Simulation summary

In the lab, Sr2InTaO6 (P21/c) shows a band gap of 3.84 eV (powder, diffuse reflectance). At the DD-r2SCANH+SOC level, Sr2InTaO6 (C2/m) shows a calculated electronic band gap of 6.75 eV. At the r2SCAN+SOC level, orthorhombic PbSi$_{4}$C (Imm2) (under uniaxial strain of -3.6% in the [010] direction, other dimensions fixed) shows a calculated electronic band gap of 0.00 eV. According to HSE06 hybrid DFT, rhombohedral Mg$_{2}$AsSbO$_{6}$ (R$\bar{3}$) has a calculated electronic band gap of 2.96 eV. At the HSE12s level, Ti10PbSi (C2/m) shows a calculated electronic band gap of 0.00 eV.